First-principles data

We ran SevenNet-l3i5 (machine-learned potential) on Nb1 Se5 Ta1 [I4mm] and found that its average volume per atom is 42 Å3/atom. We ran rigid-ion Morse (force field) on germanium oxide (GeO2) [Pccn] (ε_biax = +1.5% in the (001) plane) and found that its average volume per atom is 17 Å3/atom. In experiments on unstrained GeO2 (P42/mnm), the volume is 9.22 Å³/atom (diffraction). When tin tetrafluoride (SnF4) [I4/mmm] (ε_biax = -1.6% in the (001) plane) is calculated with PET-OMAD-S+D3(BJ) (machine-learned potential), the average volume per atom is 13 Å3/atom. Experiment gives unstrained SnF4 (I4/mmm) a volume of 13.01 Å³/atom (diffraction). We ran PET-OMat-S (machine-learned potential) on tetragonal tungsten silicide [I4/mmm] (ε_biax = -1% in the (001) plane) and found that its average volume per atom is 13 Å3/atom. Measurements on unstrained WSi2 (I4/mmm) find a volume of 13.48 Å³/atom (diffraction). We ran r2SCAN+rVV10 on Ga5 In1 N6 [P3m1] (ε_biax = +1% in the (0001) plane) and found that its average volume per atom is 12 Å3/atom. When Cd2 Se1 Te2 Zn1 [Imm2] (ε_biax = +2% in the (100) plane) is calculated with DFT-PBEsol, the average volume per atom is 31 Å3/atom. We ran MACE-MPA-0 (machine-learned potential) on Al1 C1 Cr1 Ta1 [P-3m1] (external pressure of 15 GPa) and found that its average volume per atom is 12 Å3/atom. We ran DFT-PBEsol on CrPt3Si4 [R3] and found that its average volume per atom is 14 Å3/atom. When Mg4 Na1 Sc1 [F-43m] (-2.4% strain applied along the [111] axis) is calculated with SevenNet-0 (machine-learned potential), the average volume per atom is 25 Å3/atom. When ordered PbS0.4Se0.6 [R-3m] is calculated with PET-OMat-S (machine-learned potential), the average volume per atom is 29 Å3/atom. We ran PET-OMAD-S (machine-learned potential) on C2 Ge7 Pb3 [Cm] and found that its average volume per atom is 22 Å3/atom. We ran rev-vdW-DF2 on Hf1 S1 Se1 [P2/m] and found that its average volume per atom is 24 Å3/atom. We ran PET-OMat-S+D3(BJ) (machine-learned potential) on zinc-blende beryllium sulphide [F-43m] and found that its average volume per atom is 14 Å3/atom. We ran PET-MAD-S 1.6+D3(BJ) (machine-learned potential) on Ca3Al2N4 [C2/c] and found that its average volume per atom is 13 Å3/atom. Measurements on it find a volume of 13.42 Å³/atom (293 K, diffraction). We ran DFT-PBEsol on ordered Hg0.8Zn0.2Se [R3m] (-1% strain applied along the [0001] axis) and found that its average volume per atom is 28 Å3/atom. We ran DFT (LDA) on Mg2PbSbBr3 [P4/mmm] (at 1 GPa) and found that its average volume per atom is 28 Å3/atom. We ran DFT-PBE on HfV2O6 [P-3m1] and found that its average volume per atom is 10 Å3/atom. When C4 Mo1 Zr3 [C2/m] (+3% strain applied along the [001] axis) is calculated with DFT-PBEsol, the average volume per atom is 12 Å3/atom. When ordered MoS0.75Se1.25 [Pm] is calculated with GFN1-xTB (tight binding) (remark: doubtful: it relaxed to a cell whose proportions differ from the given one's by over 8%), the average volume per atom is 19 Å3/atom. When As1 Cd1 Hg1 I1 [R3m] is calculated with DFT-PBE, the average volume per atom is 38 Å3/atom. When B20 ruthenium monosilicide is calculated with DFT (LDA), the average volume per atom is 13 Å3/atom. When La4Rh3 [I-43d] is calculated with MACE-MPA-0 (machine-learned potential), the average volume per atom is 26 Å3/atom. Measurements on it find a volume of 25.70 Å³/atom (diffraction). When ordered Sn0.5Ge0.25Si0.25O2 [Cmm2] (ε_biax = -1% in the (001) plane) is calculated with DFT-PBE, the average volume per atom is 11 Å3/atom. We ran r2SCAN+D3(BJ) on Nb1 S4 Sb1 [Cm] and found that its average volume per atom is 22 Å3/atom. We ran SevenNet-0 (machine-learned potential) on calcium nitride bromide (Ca2NBr) [R-3m] (ε_biax = +0.75% in the (0001) plane) and found that its average volume per atom is 21 Å3/atom. We ran SevenNet-0 (machine-learned potential) on HgTe [P3221] (+1% biaxial strain in the (0001) plane) and found that its average volume per atom is 34 Å3/atom. In the lab, unstrained HgTe (F-43m) shows a volume of 33.70 Å³/atom (diffraction). We ran MEAM (force field) on α-calcium metal (external pressure of 1 GPa) and found that its average volume per atom is 41 Å3/atom. In experiments on Ca (Fm-3m) at ambient pressure, the volume is 43.93 Å³/atom (298 K, diffraction). When LiAlO2 [P41212] (+0.8% biaxial strain in the (001) plane) is calculated with DFT-PBEsol, the average volume per atom is 11 Å3/atom. Experiment gives unstrained LiAlO2 (P41212) a volume of 10.43 Å³/atom (345 K, diffraction). We ran DFT-PBE on Ni3 Pt1 Si4 [P2_1] (+4.5% strain applied along the [001] axis) and found that its average volume per atom is 13 Å3/atom. We ran EAM (force field) on Co1 Fe2 Ni1 [P4/mmm] (remark: doubtful: it relaxed to a cell whose proportions differ from the given one's by over 8%) and found that its average volume per atom is 11 Å3/atom. We ran DFT-PBE on O6 Pb2 Sn1 Ti1 [Pmm2] (ε_biax = +0.5% in the (001) plane) and found that its average volume per atom is 14 Å3/atom. When SrCoSO [Cmcm] is calculated with MACE-MPA-0 (machine-learned potential) (remark: not the ground state), the average volume per atom is 18 Å3/atom.